Computed values

When Rb6O2ClBr (Cmmm, No. 65) is calculated with MACE-MPA-0 (machine-learned potential) (remark: without LO-TO splitting), the highest optical phonon frequency at Γ is 257 cm-1.
When AlBPSb (Pm) is calculated with DFT-HSE06, the mean density of states in a window of roughly ±0.2 eV centred on EF is 0.055 states/eV per atom.
We ran DFT-r2SCAN on NiPd3Mn2 (C2/m, No. 12) (uniaxial ε_[010] = -2.4%, ε⊥ = 0) and found that its mean density of states in a window of roughly ±0.2 eV centred on EF is 0.549 states/eV per atom, its DOS spin polarization near EF is -50.14 % and its largest atomic spin magnetic moment is 4.052 μB.
When Al6W2Ti (C222, No. 21) is calculated with vdW-DF, the mean density of states in a window of roughly ±0.2 eV centred on EF is 0.789 states/eV per atom.
When CdHgSi2P4 (I-4) is calculated with DFT-PBEsol, the ρ is 4.903 g cm⁻³, the nearest-neighbor distance averaged over all atoms is 2.325 Å, the lattice constant a is 5.626 Å, the length of lattice vector c is 10.55 Å and the mean bond length between the Cd site and its 4 nearest neighbours is 2.531 Å.
When Zn4SnO5 (Immm, No. 71) is calculated with DFT-r2SCAN, the heat of formation is -1.30 eV/atom.
When DyIBr (P21/m, No. 11) is calculated with rVV10, the volume per atom is 36.4 Å^3/atom.
When Fe3N2 (R-3c, No. 167) (120-degree spin ordering) is calculated with DFT-HSE06 (remark: doubtful), the calculated E_gap is 0.35 eV.
We ran DFT-HSE06 on SnAg4La5 (P4/mmm, No. 123) and found that its mean density of states in a window of roughly ±0.2 eV centred on EF is 0.753 states/eV per atom.
When Nb3WS7Te (Pm, No. 6) (under 3 GPa) is calculated with GFN1-xTB (tight binding), the volume per atom is 16.1 Å^3/atom.
We ran PET-MAD-S 1.6 (machine-learned potential) on ScYTe (P4/nmm, No. 129) and found that its shear modulus (VRH average) is 23.63 GPa, its polycrystalline Young's modulus (Hill) is 63.51 GPa, its single-crystal elastic constant C11 is 82.11 GPa, its single-crystal elastic constant C12 is 74.52 GPa, its single-crystal elastic constant C13 is 43.96 GPa and its single-crystal elastic constant C33 is 120.8 GPa.
We ran WC on AlCu3Pt (Imm2, No. 44) ([001]–[100] shear strain: +3.38%) and found that its mean density of states in a window of roughly ±0.2 eV centred on EF is 0.308 states/eV per atom.
We ran DFT-PBEsol on potassium peroxide (Cmce, No. 64) and found that its effective mass of electrons is 0.97 m_e.
We ran DFT-PBEsol on InCuRbF6 (P-31m, No. 162) and found that its volume per atom is 17.9 Å^3/atom.
We ran SCAN on Sn5C3Ge2 (P3m1, No. 156) and found that its mean density of states in a window of roughly ±0.2 eV centred on EF is 0.161 states/eV per atom.
When ruthenium(VIII) oxide (C2/c, No. 15) (+2% equibiaxial strain in (001), other strain components zero) is calculated with HSE06+D3, the calculated lowest direct band-gap energy E_dir is 3.965 eV, the energy difference ΔE with respect to the unstrained lattice is 0.109 meV atom⁻¹ and the average in-plane stress (tensile positive) is 0.409 GPa.
When Al2Mn3PdZr2 (P3m1, No. 156) (ferromagnetic order) is calculated with DFT (LDA) (remark: doubtful: it includes the strain energy of another functional's geometry), the heat of formation is -0.05 eV/atom.
When HfTa3SiC2 (Cmcm) (on the lattice of HfZr3SiC2) is calculated with DFT-HSE06, the mean density of states in a window of roughly ±0.4 eV centred on EF is 0.363 states/eV per atom.
We ran HSE06+D3 on C32H22O2 (P21/c, No. 14) (under 2 GPa) and found that its calculated lowest direct band-gap energy E_dir is 2.197 eV and its harmonic average of the effective mass of holes over crystal directions is 0.668 m_e.
When TaPt4Ni4 (I4/mmm) is calculated with EAM (force field), the shear modulus (VRH average) is 62.84 GPa, the polycrystalline Young's modulus (Hill) is 171.7 GPa, the single-crystal elastic constant C11 is 317.0 GPa, the single-crystal elastic constant C12 is 136.0 GPa, the single-crystal elastic constant C13 is 188.9 GPa and the single-crystal elastic constant C33 is 264.2 GPa.
We ran r²SCAN+rVV10 on Ba2VO3H (Immm) (at 12 GPa) and found that its volume per atom is 13.4 Å^3/atom.
When Ru2SiGe (P-3m1) is calculated with DFT-r2SCAN, the lattice constant a is 4.188 Å, the length of lattice vector c is 10.30 Å, the ρ is 9.646 g cm⁻³ and the nearest-neighbor distance averaged over all atoms is 2.514 Å.
We ran WC on U2KTe6 (Immm, No. 71) (+0.75% [001] uniaxial strain) and found that its mean density of states in a window of roughly ±0.2 eV centred on EF is 1.601 states/eV per atom, its DOS spin polarization near EF is 92.09 % and its largest atomic spin magnetic moment is 1.934 μB.
When Sc2Pb3O6 (I4/mmm, No. 139) is calculated with DFT-PBEsol, the harmonic average of the effective mass of holes over crystal directions is 0.845 m_e.
We ran DFT-r2SCAN on AlIn4P4As (R3m, No. 160) and found that its lattice constant a is 4.139 Å, its length of lattice vector c is 50.81 Å, its ρ is 4.527 g cm⁻³ and its nearest-neighbor distance averaged over all atoms is 2.505 Å.
When FeYb2H6 (Fm-3m, No. 225) is calculated with DFT-PBEsol, the lowest zone-centre optic mode frequency (negative when imaginary) is 107.8 cm-1, the ⟨ε∞⟩ is 5.088, the energy at which optical absorption first reaches 10 per micrometre is 3.515 eV, the power reflection coefficient at 589 nm is 18.86 %, the 589 nm refractive index is 2.523 and the imaginary part of the refractive index at 589 nm is 0.165.
When AlZnY (P63/mmc, No. 194) is calculated with BEEF-vdW (remark: doubtful: the average over energy may be far from the value at the Fermi level itself, and can even change the other way), the mean density of states in a window of roughly ±0.2 eV centred on EF is 0.604 states/eV per atom.
We ran PET-OMat-S (machine-learned potential) on chromium monosilicide (P213, No. 198) (+1.5% isotropic strain within the (110) plane) and found that its energy difference ΔE with respect to the unstrained lattice is 5.998 meV atom⁻¹ and its average in-plane stress (tensile positive) is 5.189 GPa.
We ran DFT-PBEsol on K2HfHF5 (Amm2) (at 4 GPa) and found that its calculated E_gap is 5.12 eV.
We ran PET-MAD-S 1.6 (machine-learned potential) on Ag2Au4Y (I4/mmm, No. 139) and found that its bulk modulus B0 is 109 GPa.
We ran PET-OMAD-S+D3(BJ) (machine-learned potential) on α-CF4 (C2/c) (at 8 GPa) and found that its volume per atom is 9.3 Å^3/atom. As measured, CF4 (C2/c) at ambient pressure has a volume of 13.32 Å³/atom (diffraction).
We ran DFT-r2SCAN on In3ScC3 (P63/mmc, No. 194) and found that its ρ is 6.526 g cm⁻³, its nearest-neighbor distance averaged over all atoms is 2.277 Å, its lattice constant a is 3.658 Å, its length of lattice vector c is 18.68 Å and its average first-shell bond length around the In site is 2.274 Å.